Simulation summary

K2Nb4O11 (P-1)
functional: r2SCAN, harmonic
lowest optical phonon at Γ (negative if imaginary) by r2SCAN: -158 cm⁻¹
highest phonon at Γ without the LO shift by r2SCAN: 854 cm⁻¹
lowest phonon among the waves that double the cell (negative if imaginary) by r2SCAN: -153 cm⁻¹
most imaginary phonon (negative, or 0 if there is none) by r2SCAN: -158 cm⁻¹
top of the phonon spectrum by r2SCAN: 875 cm⁻¹

LiAlH$_{4}$ (P2$_{1}$/c)
functional: r2SCAN, harmonic
lowest optical phonon at Γ (negative if imaginary) by r2SCAN: 197 cm⁻¹
highest phonon at Γ without the LO shift by r2SCAN: 1836 cm⁻¹
lowest phonon among the waves that double the cell (negative if imaginary) by r2SCAN: 114 cm⁻¹
most imaginary phonon (negative, or 0 if there is none) by r2SCAN: 0 cm⁻¹
top of the phonon spectrum by r2SCAN: 1836 cm⁻¹
mean phonon frequency by r2SCAN: 828 cm⁻¹
measured: LiAlH4 (alpha, monoclinic, P21/c): highest zone-centre phonon = 1829 cm⁻¹ (powder, 300 K, Raman spectroscopy)

Zr$_{2}$(CN$_{2}$)N$_{2}$ (P$\bar{3}$m1)
functional: r2SCAN, harmonic
lowest optical phonon at Γ (negative if imaginary) by r2SCAN: 150 cm⁻¹
highest phonon at Γ without the LO shift by r2SCAN: 2106 cm⁻¹
lowest phonon among the waves that double the cell (negative if imaginary) by r2SCAN: 22 cm⁻¹
most imaginary phonon (negative, or 0 if there is none) by r2SCAN: 0 cm⁻¹
top of the phonon spectrum by r2SCAN: 2233 cm⁻¹
mean phonon frequency by r2SCAN: 503 cm⁻¹

PbBiOF$_{3}$ (P4/nmm)
functional: r2SCAN, harmonic
lowest optical phonon at Γ (negative if imaginary) by r2SCAN: 32 cm⁻¹
highest phonon at Γ without the LO shift by r2SCAN: 483 cm⁻¹
lowest phonon among the waves that double the cell (negative if imaginary) by r2SCAN: 19 cm⁻¹
most imaginary phonon (negative, or 0 if there is none) by r2SCAN: 0 cm⁻¹
top of the phonon spectrum by r2SCAN: 496 cm⁻¹
mean phonon frequency by r2SCAN: 180 cm⁻¹

In$_{3}$F$_{5}$ (Pm)
functional: r2SCAN+rVV10, harmonic
lowest optical phonon at Γ (negative if imaginary) by r2SCAN: 33 cm⁻¹
highest phonon at Γ without the LO shift by r2SCAN: 422 cm⁻¹
lowest phonon among the waves that double the cell (negative if imaginary) by r2SCAN: -18 cm⁻¹
most imaginary phonon (negative, or 0 if there is none) by r2SCAN: -18 cm⁻¹
top of the phonon spectrum by r2SCAN: 511 cm⁻¹

Fe3Si4B (I4/mcm)
functional: r2SCAN, harmonic
lowest optical phonon at Γ (negative if imaginary) by r2SCAN: 68 cm⁻¹
highest phonon at Γ without the LO shift by r2SCAN: 594 cm⁻¹
lowest phonon among the waves that double the cell (negative if imaginary) by r2SCAN: 7 cm⁻¹
most imaginary phonon (negative, or 0 if there is none) by r2SCAN: 0 cm⁻¹
top of the phonon spectrum by r2SCAN: 595 cm⁻¹
mean phonon frequency by r2SCAN: 300 cm⁻¹

V$_{2}$P (Pnnm)
functional: r2SCAN, harmonic
lowest optical phonon at Γ (negative if imaginary) by r2SCAN: 94 cm⁻¹
highest phonon at Γ without the LO shift by r2SCAN: 466 cm⁻¹
lowest phonon among the waves that double the cell (negative if imaginary) by r2SCAN: 54 cm⁻¹
most imaginary phonon (negative, or 0 if there is none) by r2SCAN: 0 cm⁻¹
top of the phonon spectrum by r2SCAN: 475 cm⁻¹
mean phonon frequency by r2SCAN: 286 cm⁻¹

SrNiF$_{6}$ (R$\bar{3}$)
functional: r2SCAN, harmonic
lowest optical phonon at Γ (negative if imaginary) by r2SCAN: 80 cm⁻¹
highest phonon at Γ without the LO shift by r2SCAN: 636 cm⁻¹
lowest phonon among the waves that double the cell (negative if imaginary) by r2SCAN: 66 cm⁻¹
most imaginary phonon (negative, or 0 if there is none) by r2SCAN: 0 cm⁻¹
top of the phonon spectrum by r2SCAN: 696 cm⁻¹
mean phonon frequency by r2SCAN: 314 cm⁻¹

La$_{5}$Al$_{12}$ (I$\bar{4}$m2)
functional: r2SCAN, harmonic
lowest optical phonon at Γ (negative if imaginary) by r2SCAN: 53 cm⁻¹
highest phonon at Γ without the LO shift by r2SCAN: 397 cm⁻¹
lowest phonon among the waves that double the cell (negative if imaginary) by r2SCAN: 28 cm⁻¹
most imaginary phonon (negative, or 0 if there is none) by r2SCAN: 0 cm⁻¹
top of the phonon spectrum by r2SCAN: 397 cm⁻¹
mean phonon frequency by r2SCAN: 193 cm⁻¹

Be$_{3}$SiS$_{5}$ (P6$_{3}$mc)
functional: r2SCAN, harmonic
lowest optical phonon at Γ (negative if imaginary) by r2SCAN: -27 cm⁻¹
highest phonon at Γ without the LO shift by r2SCAN: 699 cm⁻¹
lowest phonon among the waves that double the cell (negative if imaginary) by r2SCAN: -19 cm⁻¹
most imaginary phonon (negative, or 0 if there is none) by r2SCAN: -27 cm⁻¹
top of the phonon spectrum by r2SCAN: 704 cm⁻¹

tetragonal Mo$_{5}$Si$_{3}$ (I4/mcm)
functional: r2SCAN, harmonic
lowest optical phonon at Γ (negative if imaginary) by r2SCAN: 141 cm⁻¹
highest phonon at Γ without the LO shift by r2SCAN: 483 cm⁻¹
lowest phonon among the waves that double the cell (negative if imaginary) by r2SCAN: 84 cm⁻¹
most imaginary phonon (negative, or 0 if there is none) by r2SCAN: 0 cm⁻¹
top of the phonon spectrum by r2SCAN: 483 cm⁻¹
mean phonon frequency by r2SCAN: 246 cm⁻¹

SrTa2H6 (Fd-3m)
functional: r2SCAN, harmonic
lowest optical phonon at Γ (negative if imaginary) by r2SCAN: -187 cm⁻¹
highest phonon at Γ without the LO shift by r2SCAN: 1830 cm⁻¹
lowest phonon among the waves that double the cell (negative if imaginary) by r2SCAN: -357 cm⁻¹
most imaginary phonon (negative, or 0 if there is none) by r2SCAN: -357 cm⁻¹
top of the phonon spectrum by r2SCAN: 1830 cm⁻¹

Be$_{2}$SiO$_{4}$ (I$\bar{4}$2d)
functional: r2SCAN, harmonic
lowest optical phonon at Γ (negative if imaginary) by r2SCAN: 304 cm⁻¹
highest phonon at Γ without the LO shift by r2SCAN: 951 cm⁻¹
lowest phonon among the waves that double the cell (negative if imaginary) by r2SCAN: 175 cm⁻¹
most imaginary phonon (negative, or 0 if there is none) by r2SCAN: 0 cm⁻¹
top of the phonon spectrum by r2SCAN: 1102 cm⁻¹
mean phonon frequency by r2SCAN: 593 cm⁻¹

Ti$_{5}$CN$_{4}$ (I4/m)
functional: r2SCAN, harmonic
lowest optical phonon at Γ (negative if imaginary) by r2SCAN: 218 cm⁻¹
highest phonon at Γ without the LO shift by r2SCAN: 655 cm⁻¹
lowest phonon among the waves that double the cell (negative if imaginary) by r2SCAN: 166 cm⁻¹
most imaginary phonon (negative, or 0 if there is none) by r2SCAN: 0 cm⁻¹
top of the phonon spectrum by r2SCAN: 676 cm⁻¹
mean phonon frequency by r2SCAN: 406 cm⁻¹

BaO (P$\bar{4}$3m)
functional: r2SCAN, harmonic
lowest optical phonon at Γ (negative if imaginary) by r2SCAN: 72 cm⁻¹
highest phonon at Γ without the LO shift by r2SCAN: 452 cm⁻¹
lowest phonon among the waves that double the cell (negative if imaginary) by r2SCAN: -20 cm⁻¹
most imaginary phonon (negative, or 0 if there is none) by r2SCAN: -20 cm⁻¹
top of the phonon spectrum by r2SCAN: 476 cm⁻¹
measured: BaO (Fm-3m): highest zone-centre phonon = 146 cm⁻¹ (infrared TO mode)

gamma-CuI (F$\bar{4}$3m)
functional: r2SCAN, harmonic
lowest optical phonon at Γ (negative if imaginary) by r2SCAN: 130 cm⁻¹
highest phonon at Γ without the LO shift by r2SCAN: 130 cm⁻¹
lowest phonon among the waves that double the cell (negative if imaginary) by r2SCAN: 37 cm⁻¹
most imaginary phonon (negative, or 0 if there is none) by r2SCAN: 0 cm⁻¹
top of the phonon spectrum by r2SCAN: 148 cm⁻¹
mean phonon frequency by r2SCAN: 101 cm⁻¹
measured: highest zone-centre phonon = 133.3 cm⁻¹ (zinc blende (gamma), single crystal, 10 K, first-order Raman scattering)

anti-CdI2-type Ti2O (P-3m1)
functional: r2SCAN, harmonic
lowest optical phonon at Γ (negative if imaginary) by r2SCAN: 171 cm⁻¹
highest phonon at Γ without the LO shift by r2SCAN: 498 cm⁻¹
lowest phonon among the waves that double the cell (negative if imaginary) by r2SCAN: 133 cm⁻¹
most imaginary phonon (negative, or 0 if there is none) by r2SCAN: 0 cm⁻¹
top of the phonon spectrum by r2SCAN: 524 cm⁻¹
mean phonon frequency by r2SCAN: 311 cm⁻¹